Calculated properties

We ran r2SCAN meta-GGA on Ti2FeCoSi [Imm2] and found that its magnetic moment is 0.27 μB per atom. When trigonal Co₂Mn₃Ge₅ [P3m1] is calculated with r2SCAN meta-GGA, the mean atomic volume is 16.1 A^3/atom. When cubic Mn₂LiO₄ [P4₃32] (u: 4.0, double counting: following, bands: pbesol, kelvin: 600) is calculated with PBEsol+DMFT at 600 K with U = 4 eV, paramagnetic, the band gap of the paramagnetic state from DMFT is 1.9 eV, the largest dynamically screened local magnetic moment along a single axis in the paramagnetic phase (DMFT) is 4.70 μ_B and the maximum root-mean-square z component of the instantaneous local moment in DMFT is 4.72 μ_B. Experiment gives Mn2LiO4 (Fd-3m) a band gap of 1.2 eV. When hexagonal GaPtMn is calculated with r2SCAN meta-GGA, the magnetic moment is 1.36 μB per atom. When it is measured, the saturation moment per atom is 1.05 μB (Ni2In type, powder, magnetometry). We ran r2SCAN meta-GGA on orthorhombic SnMgP₂ [Pca2₁] and found that its mean atomic volume is 25.0 A^3/atom. We ran r2SCAN meta-GGA on Mn2TiSi [P4/mmm] and found that its mass per unit volume is 6.12 g/cm^3, its formation energy ΔEcp relative to the most competing phases is 121 meV per atom, its atomization energy per atom is 4.33 eV atom⁻¹ and its Fermi-level density of states is 0.62 per eV per atom. We ran r2SCAN meta-GGA on MnNiGe [F-43m] and found that its maximum local magnetic moment is 3.54 μ_B, its spontaneous magnetization is 0.91 T, its absolute DOS spin polarization at EF is 11 % and its energy of the lowest non-ferromagnetic order relative to the ferromagnetic state is 116 meV per magnetic atom. We ran r2SCAN+U on FeCrO3 [R-3] and found that its mass per unit volume is 4.85 g/cm^3 and its formation energy ΔEcp relative to the most competing phases is 86 meV per atom. In experiments on FeCrO3 (R-3c), the density is 5 g/cm³.